Simulation summary

α-GeSe (Pnma), -1.6% biaxial strain in the (100) plane; rev-vdW-DF2; a-axis length: 11.06 angstrom; lattice parameter b: 3.829 angstrom; unit-cell edge length c: 4.311 angstrom; density: 5.513 g cm⁻³; average nearest-neighbor distance ⟨dNN⟩: 2.592 angstrom; shortest bond length from Se to its first coordination sphere: 2.592 angstrom; vs experiment: GeSe (Pnma): a = 10.818, b = 3.833, c = 4.388 Å (powder XRD, on the paper's own axes); unstrained GeSe (orthorhombic, Pnma): density = 5.52 g/cm³